compound & space group & case & theory & calculated band gap [eV] & measured \\
\hline
Ti2NbMo3 & Pm & - & r2SCAN+rVV10 & 0.0 & - \\
KGeP & P3m1 & - & SCAN & 1.0 & - \\
ZnBaO$_2$ & No. 152 & [1$\bar{1}$00] axis strained uniaxially by -1% & r2SCAN & 2.8 & - \\
CaMgSeS & Amm2 & -1.2% uniaxial strain along [010] & r2SCANh & 3.8 & - \\
Al2S3 & C2/m & on the lattice of Ga2S3 & HSE06+D3(BJ) & 3.2 & unstrained Al2S3 (α, P61): band gap 4.1 eV (300 K) \\
ordered YSb$_{0.2}$As$_{0.8}$ & No. 71 & with the lattice vectors of Sc$_5$SbAs$_4$ & LDA & 0.0 & - \\
IrMnTe & No. 216 & - & HSE06 & 0.0 & - \\
CdHfO3 & R-3 & +2.4% biaxial strain in the (10-10) plane & HSE06 & 4.3 & - \\
Al$_3$As$_2$Sb & No. 119 & at 6 GPa & HSEsol & 1.5 & - \\
Cs$_3$TeF & No. 221 & - & DSH & 3.8 & - \\
ordered Cd$_{0.5}$Zn$_{0.5}$S$_{0.5}$Se$_{0.5}$ & No. 160 & [0001] axis strained uniaxially by -4.5% & WC & 0.7 & Cd0.5Zn0.5S0.5Se0.5 (wurtzite, P63mc): band gap 2.45 eV (film, 300 K, optical transmission) \\
ordered Ga$_{0.4}$Al$_{0.6}$N & No. 160 & -3.6% biaxial strain parallel to (0001), zero out-of-plane strain & mBJ & 4.2 & Ga0.4Al0.6N (alloy, P63mc): band gap 5.0 eV (film, 10 K, band-edge photoluminescence peak) \\
CdSnS$_2$ & No. 5 & with the lattice vectors of SnHgS$_2$ & HSE06 & 1.1 & - \\
Ge2Pb7C & R3m & - & PBEsol & 0.0 & - \\
Na$_3$AsS$_4$ & No. 217 & - & r2SCAN+D3(BJ) & 2.1 & - \\
Sn$_4$HgSeTe$_4$ & No. 107 & with the lattice vectors of PbSn$_4$SeTe$_4$ & HISS & 0.0 & - \\